CdSnSbBi (R3m, No. 160) / DFT-PBE / volume: 30.8 A^3/atom
rhombohedral LaGaO3 (R-3c), +0.75% biaxial strain in the (0001) plane / DFT-PBEsol / volume: 11.8 A^3/atom; vs experiment: unstrained LaGaO3 (R-3c): volume 11.91 Å³/atom (diffraction)
In₄AlP₅ (Imm2, No. 44) / DFT-PBE / harmonic average of the effective mass of holes over crystal directions: 0.172 m₀
Ag₂CuSn (P2₁/m, No. 11), +3% biaxial strain in the (100) plane / DFT (LDA) / maximum distance from Ag to its first-shell neighbors: 3.303 Å / εzz (z normal to the (100) plane): -3.700 %
TiO2 (P42/nmc) / PBE0 / computed electronic band gap: 4.81 eV; vs experiment: TiO2 (anatase, I41/amd): band gap 3.2 eV (bulk)
hafnia (HfO₂) (P3₁21, No. 152), +4.5% shear strain between [11-20] and [1-100] / HSE06@PBE / computed electronic band gap: 6.01 eV; vs experiment: unstrained HfO2 (amorphous): band gap 5.7 eV (electron energy loss spectroscopy)
MgPbO₂ (P4mm, No. 99) / rev-vdW-DF2 (remark: doubtful) / harmonic average of the effective mass of holes over crystal directions: 1.166 m₀
VSn2S6, sheet / DFT-PBEsol / spin polarization near EF: 90.96 % / maximum spin magnetic moment on a single atom: 0.937 μ_B